First-principles data

When FeAs4 (C2/c) is calculated with GGA-PBEsol, the lattice constant a is 5.468 Å, the lattice constant b is 11.05 Å, the lattice constant c is 11.84 Å, the density is 6.609 g/cm³, the mean distance to the nearest neighbour is 2.321 Å and the β of the conventional cell is 91.94 °. When ordered Ga0.625Al0.375N (Cm, no. 8) (biaxially strained by -1.2% in the (001) plane) is calculated with GGA-PBE, the lattice constant a is 10.89 Å, the lattice constant b is 6.291 Å, the lattice constant c is 5.197 Å, the density is 5.053 g/cm³, the mean distance to the nearest neighbour is 1.908 Å and the shortest distance from N to its first shell of neighbours is 1.886 Å. We ran GGA-PBE on ordered Zn0.5Hg0.5Se0.5Te0.5 (Pmm2, no. 25) (biaxially strained by +3% in the (001) plane) and found that its lattice constant a is 4.485 Å, its lattice constant b is 4.539 Å, its lattice constant c is 6.009 Å, its density is 6.415 g/cm³, its mean distance to the nearest neighbour is 2.645 Å and its shortest distance from Te to its first shell of neighbours is 2.690 Å. Measurements on unstrained CuGaSe2 (chalcopyrite, I-42d) find a density of 5.56 g/cm³. We ran GGA-PBEsol on CuGaSe2 (P4/mmm) (+3% uniaxial strain along [001]) and found that its lattice constant a is 3.683 Å, its lattice constant c is 5.320 Å, its density is 6.700 g/cm³, its mean distance to the nearest neighbour is 2.605 Å, its shortest distance from Cu to its first shell of neighbours is 2.605 Å and its longest distance from Cu to its first shell of neighbours is 2.660 Å. We ran r²SCAN on HfSnO4 (Pmma, no. 51) and found that its lattice constant a is 3.997 Å, its lattice constant b is 6.457 Å, its lattice constant c is 9.448 Å, its density is 4.920 g/cm³, its mean distance to the nearest neighbour is 1.973 Å and its shortest distance from Sn to its first shell of neighbours is 1.926 Å. When TaMo2ReS8 (Pmm2, no. 25) (biaxially strained by -1% in the (010) plane) is calculated with r2SCAN+D3(BJ), the lattice constant a is 3.150 Å, the lattice constant b is 12.41 Å, the lattice constant c is 5.460 Å, the density is 6.346 g/cm³, the mean distance to the nearest neighbour is 2.394 Å and the shortest distance from S to its first shell of neighbours is 2.386 Å. We ran GGA-PBE on an atomically thin sheet of TaS2 (tantalum(IV) sulfide) and found that its lattice constant a is 3.379 Å, its mean distance to the nearest neighbour is 2.481 Å, its height between the outermost atoms is 3.064 Å, its shortest distance from Ta to its first shell of neighbours is 2.481 Å and its longest distance from Ta to its first shell of neighbours is 2.481 Å. We ran rev-vdW-DF2 on SnGeBi2Te5 (R3m) and found that its lattice constant a is 4.352 Å, its lattice constant c is 54.47 Å, its density is 6.956 g/cm³, its mean distance to the nearest neighbour is 3.031 Å, its shortest distance from Te to its first shell of neighbours is 2.880 Å and its longest distance from Te to its first shell of neighbours is 3.298 Å. When GaAl2As3 (P3m1, no. 156) (ε_[1-100] = +1.6%, uniaxial) is calculated with GGA-PBEsol, the lattice constant a is 4.057 Å, the lattice constant c is 9.799 Å, the density is 4.187 g/cm³, the mean distance to the nearest neighbour is 2.459 Å, the shortest distance from As to its first shell of neighbours is 2.455 Å and the longest distance from As to its first shell of neighbours is 2.476 Å. When NbSi2C3 (I-4m2, no. 119) (ε_[001] = -1%, uniaxial) is calculated with r²SCAN, the lattice constant a is 3.177 Å, the lattice constant c is 13.82 Å, the density is 4.407 g/cm³, the mean distance to the nearest neighbour is 1.932 Å, the shortest distance from C to its first shell of neighbours is 1.899 Å and the longest distance from C to its first shell of neighbours is 2.078 Å. We ran rev-vdW-DF2 on ordered SnSi1.5Ge0.5C2 (R3m, no. 160) and found that its lattice constant a is 3.187 Å, its lattice constant c is 50.13 Å, its density is 4.999 g/cm³ and its mean distance to the nearest neighbour is 2.023 Å. When LaCu2AlO4 (C2/m, no. 12) (at 10 gigapascals) is calculated with GGA-PBEsol, the lattice constant a is 11.21 Å, the lattice constant b is 3.124 Å, the lattice constant c is 5.831 Å, the density is 5.851 g/cm³, the mean distance to the nearest neighbour is 1.863 Å and the shortest distance from Al to its first shell of neighbours is 1.843 Å. When NdCo4Ga (P6/mmm, no. 191) is calculated with GGA-PBE, the lattice constant a is 8.719 Å and the lattice constant c is 4.018 Å. When NiSiC (F-43m, no. 216) is calculated with GGA-PBEsol, the lattice constant a is 5.004 Å, the density is 5.237 g/cm³ and the mean distance to the nearest neighbour is 2.167 Å. We ran GGA-PBEsol on ordered Ga0.5Al0.5N (P3m1, no. 156) and found that its lattice constant a is 3.146 Å, its lattice constant c is 5.096 Å, its density is 4.741 g/cm³, its mean distance to the nearest neighbour is 1.909 Å, its shortest distance from Ga to its first shell of neighbours is 1.933 Å and its longest distance from Ga to its first shell of neighbours is 1.960 Å. When AlP (F-43m) at ambient pressure is measured, the density is 2.42 g/cm³. When wurtzite aluminium phosphide (at 1 gigapascals) is calculated with GGA-PBEsol, the lattice constant a is 3.847 Å, the lattice constant c is 6.316 Å, the density is 2.377 g/cm³, the mean distance to the nearest neighbour is 2.358 Å, the shortest distance from P to its first shell of neighbours is 2.358 Å and the longest distance from P to its first shell of neighbours is 2.367 Å. We ran PBE+U on ScCoF5 (Cmcm, no. 63) and found that its lattice constant a is 3.895 Å, its lattice constant b is 10.37 Å and its lattice constant c is 10.11 Å. When Cs2Mn2O3 (P21/c) is calculated with PBE+U, the lattice constant a is 6.247 Å, the lattice constant b is 6.660 Å, the lattice constant c is 7.085 Å and the β of the conventional cell is 113.7 °. We ran GGA-PBEsol on Fe2CoNi (P2/m, no. 10) (ε_[010] = -2%, uniaxial) and found that its lattice constant a is 2.414 Å, its lattice constant b is 3.852 Å, its lattice constant c is 4.790 Å, its density is 8.757 g/cm³, its mean distance to the nearest neighbour is 2.396 Å and its shortest distance from Ni to its first shell of neighbours is 2.414 Å. We ran GGA-PBE on Dy9Ni2As4 (P4/mbm, no. 127) and found that its lattice constant a is 13.23 Å and its lattice constant c is 3.997 Å. We ran PBE+D3(BJ) on AlB2As3 (P-6m2, no. 187) (at 2 gigapascals) and found that its lattice constant a is 3.367 Å, its lattice constant c is 20.59 Å, its density is 4.491 g/cm³, its mean distance to the nearest neighbour is 2.084 Å, its shortest distance from B to its first shell of neighbours is 1.944 Å and its longest distance from B to its first shell of neighbours is 2.116 Å. We ran GGA-PBE on Si5Ge3Sn2 (R3m) (+0.75% biaxial strain in the (0001) plane) and found that its lattice constant a is 4.121 Å, its lattice constant c is 50.08 Å, its density is 4.029 g/cm³, its mean distance to the nearest neighbour is 2.457 Å, its shortest distance from Sn to its first shell of neighbours is 2.563 Å and its longest distance from Sn to its first shell of neighbours is 2.682 Å. We ran PBE+U on KBi5V4O18 (Cm, no. 8) and found that its lattice constant a is 5.930 Å, its lattice constant b is 23.69 Å, its lattice constant c is 5.956 Å and its β of the conventional cell is 101.4 °. As measured, Li2PNO2 (Cmc21) has a = 9.069, b = 5.4, c = 4.686 Å (powder X-ray diffraction, on the paper's own axes). We ran GGA-PBEsol on Li2PNO2 (Cmc21, no. 36) and found that its lattice constant a is 9.031 Å, its lattice constant b is 5.399 Å, its lattice constant c is 4.702 Å, its density is 2.632 g/cm³, its mean distance to the nearest neighbour is 1.701 Å and its shortest distance from P to its first shell of neighbours is 1.558 Å. When AuBiH4 (Cmmm) (at 4.5 GPa) is calculated with PBE+D3(BJ), the lattice constant a is 6.262 Å, the lattice constant b is 6.716 Å, the density is 9.857 g/cm³, the shortest distance from Bi to its first shell of neighbours is 2.121 Å, the longest distance from Bi to its first shell of neighbours is 2.121 Å and the change in volume is -8.968 %. Experiment gives NbRu (β' martensite, tetragonal, P4/mmm) at ambient pressure a = 3.106 Å (intermediate-temperature phase). We ran GGA-PBEsol on NbRu (P4/mmm, no. 123) (at 15 gigapascals) and found that its lattice constant a is 2.976 Å, its lattice constant c is 3.306 Å, its density is 11.00 g/cm³, its mean distance to the nearest neighbour is 2.676 Å, its shortest distance from Ru to its first shell of neighbours is 2.676 Å and its longest distance from Ru to its first shell of neighbours is 3.306 Å. When Mo2VReS8 (P-6m2, no. 187) (biaxially strained by +2% in the (0001) plane) is calculated with PBE+D3(BJ), the lattice constant a is 3.214 Å, the lattice constant c is 23.52 Å, the density is 5.408 g/cm³, the mean distance to the nearest neighbour is 2.394 Å, the shortest distance from S to its first shell of neighbours is 2.362 Å and the longest distance from S to its first shell of neighbours is 2.418 Å. When ordered Zr0.25Ti0.75O2 (Cm, no. 8) (biaxially strained by -3% in the (010) plane) is calculated with GGA-PBEsol, the lattice constant a is 10.25 Å, the lattice constant b is 3.932 Å, the lattice constant c is 7.420 Å, the density is 4.313 g/cm³, the mean distance to the nearest neighbour is 1.897 Å and the shortest distance from Ti to its first shell of neighbours is 1.842 Å. When TiMn5Sn2 (Amm2, no. 38) (biaxially strained by +1.5% in the (100) plane) is calculated with GGA-PBE (remark: doubtful), the lattice constant a is 4.344 Å, the lattice constant b is 5.811 Å, the lattice constant c is 9.460 Å, the density is 7.787 g/cm³, the mean distance to the nearest neighbour is 2.555 Å and the shortest distance from Ti to its first shell of neighbours is 2.488 Å. When Mo4SSe5Te2 (Pm) is calculated with PBE+D3(BJ), the lattice constant a is 5.734 Å, the lattice constant b is 3.311 Å, the lattice constant c is 12.87 Å, the density is 7.244 g/cm³, the mean distance to the nearest neighbour is 2.527 Å and the β of the conventional cell is 90.01 °. When NdNiGe (Pnma, no. 62) is calculated with GGA-PBE, the lattice constant a is 7.243 Å, the lattice constant b is 4.353 Å and the lattice constant c is 7.314 Å. We ran GGA-PBEsol on CoNiSi2 (P21, no. 4) and found that its lattice constant a is 4.413 Å, its lattice constant b is 4.421 Å, its lattice constant c is 4.423 Å, its density is 6.689 g/cm³, its mean distance to the nearest neighbour is 2.318 Å and its β of the conventional cell is 90.24 °.